At the HSE06@PBE level, a sheet of PbI2 shows an ionization energy of 6.74 eV.

According to PBEsol, MgPb₂S₃ (Pmn2₁, orthorhombic) has an electron effective mass of 0.21 electron masses.

At the PBE level, norsethite BaMgC₂O₆ (R3̄m, rhombohedral) ((101̄0)-plane biaxial strain: +2.25%, cell clamped out of plane) shows a lowest optical phonon at the zone centre (negative if imaginary) of -94.15 cm⁻¹, a mean electronic relative permittivity of 2.733 and a long-wavelength refractive index (mean over directions) of 1.653. Experiment gives unstrained BaMgC2O6 (R-3m) a refractive index of 1.519 (at 589 nm, along c, 298 K, immersion).

According to PET-OMat-S+D3(BJ) (machine-learned potential), SnPtS₄ (P2/m, monoclinic) (under 2 GPa pressure) has a volume of 19.0 Å³ per atom.